Compound, Space group, System, Theory, Remark, Result, experiment
D022 NbPd3, I4/mmm, -, r2SCAN meta-GGA, -, cell volume per atom 15.3 Å^3/atom, volume = 14.90 Å³/atom (diffraction)
WSiC2, P3m1, -, revTPSS, doubtful: it includes the strain energy of another functional's geometry, formation enthalpy 0.27 eV/atom, -
tetragonal AgCu2Ti, I-4m2, on the lattice of TiAgAl2, DFT (PBEsol), -, "c-axis unscreened plasma energy 1.864 eV; product of resistivity and electron mean free path, averaged over directions 12.91 10⁻¹⁶ Ω m²; basal-plane ρλ 10.01 10⁻¹⁶ Ω m²; product of resistivity and electron mean free path along the c direction 30.69 10⁻¹⁶ Ω m²", -
orthorhombic O2Ti, Pnma, -, DFT (PBE), doubtful: it includes the strain energy of another functional's geometry, ΔE vs. anatase 8.94 meV per atom, -
trigonal AlCuTi, P3m1, -, DFT-LDA, -, cell volume per atom 13.9 Å^3/atom, -
GaAl2NP2, P3m1, "-2.25% biaxial strain in the (0001) plane, other dimensions held", PBE0, -, calculated smallest direct gap 1.569 eV, -
NaCdSi, P4/nmm, -, DFT (PBEsol), without LO-TO splitting, highest-frequency Γ mode without LO–TO splitting 249 1/cm, -
cubic ILi, Fm-3m, -, HSE06@PBE, -, calculated E_gap 5.27 eV, band gap = 5.9 eV
monoclinic AlBN2, Cm, -1% biaxial strain in the (001) plane, r²SCAN+rVV10, -, calculated E_gap 3.51 eV, -
zinc-blende AlSb, -, -, DFT (PBE), -, hole effective mass mh* harmonically averaged over directions 0.163 m_0, hole mass = 0.39 m_e
Heusler GeLiNi2, -, -, DFT (PBEsol), without LO-TO splitting, highest-frequency Γ mode without LO–TO splitting 476 1/cm, -
body-centered cubic Na, -, -, DFT (PBE), -, "mean density of states in a window of roughly ±0.2 eV centred on EF 0.457 states/eV per atom; ⟨vF⟩ 10.74 10⁵ m/s; isotropically averaged Drude plasma energy 6.037 eV; product of resistivity and electron mean free path, averaged over directions 13.98 10⁻¹⁶ Ω m²", "plasma energy = 5.71 eV (bcc, optical)"
half-Heusler NiSbSc, -, -, DFT (PBEsol), -, ν (Hill average) 0.239; polycrystalline longitudinal sound velocity 5.571 km/s; isotropic aggregate VS 3.263 km/s; Debye temperature ΘD from the average sound velocity 408.5 K, -
β-CoGa, -, -, DFT (PBEsol), -, mean density of states in a window of roughly ±0.2 eV centred on EF 0.589 states/eV per atom; ⟨vF⟩ 2.765 10⁵ m/s; modulus of rigidity (Hill average) 75.70 GPa; E_VRH 202.1 GPa; elastic constant C11 252.2 GPa; elastic constant C12 180.2 GPa, -
defect chalcopyrite Ga2HgS4, -, -, DFT (PBEsol), -, elastic constant C44 33.22 GPa; ν (Hill average) 0.265; polycrystalline longitudinal sound velocity 3.785 km/s; isotropic aggregate VS 2.139 km/s; Debye temperature ΘD from the average sound velocity 252.0 K, -
hexagonal C2Ti, P6/mmm, on the lattice of TiB2, PET-OMat-S (machine-learned potential), -, lowest zone-center optical phonon frequency (negative if imaginary) -615.7 1/cm, -
tetragonal BaTe3, P-42_1m, -, SCAN, -, cell volume per atom 35.7 Å^3/atom, -
rock-salt ZrC, Fm-3m, +2.25% shear strain between [110] and [001], DFT (PBEsol), -, total EPC strength λ 0.172; 300 K electron mean free path 22.16 nm, -
tetragonal AlGa2P2Sb, I-4m2, on the lattice of Ga2AlP2As, r2SCAN meta-GGA, -, hole effective mass mh* harmonically averaged over directions 0.225 m_0, -
rhombohedral ordered Al0.25Sc0.25In0.5N, R3m, -, PET-OMat-S+D3(BJ) (machine-learned potential), -, lowest zone-center optical phonon frequency (negative if imaginary) 101.6 1/cm; direction-averaged lattice contribution to the thermal conductivity at 300 K 6.717 W m-1 K-1; κ_lat ⊥ c at 300 K 7.151 W m-1 K-1; Tr(κL)/3 at 300 K with zero isotopic mass variance 6.721 W m-1 K-1, -
BeZn2S3, P3m1, -, DFT (PBEsol), -, lowest zone-center optical phonon frequency (negative if imaginary) 66.31 1/cm; average ε∞ 5.811; coefficient of linear expansion at 300 K averaged over the three principal axes 6.453 ×10⁻⁶ K⁻¹; basal-plane linear expansion coefficient α⊥ at 300 K 6.929 ×10⁻⁶ K⁻¹; αc at 300 K 5.500 ×10⁻⁶ K⁻¹; Gruneisen gamma at 300 K 0.800, -
cubic ordered Ba0.75Sr0.25Cl2, Pm-3m, -, DFT (PBE), -, formation enthalpy -2.76 eV/atom, -
zinc-blende AlAs, F-43m, -, GW (G0W0 from PBEsol), -, calculated smallest direct gap 2.885 eV, smallest direct gap = 3.02 eV
AlBAs2, R3m, -, HSE06@PBE, -, calculated smallest direct gap 1.307 eV, -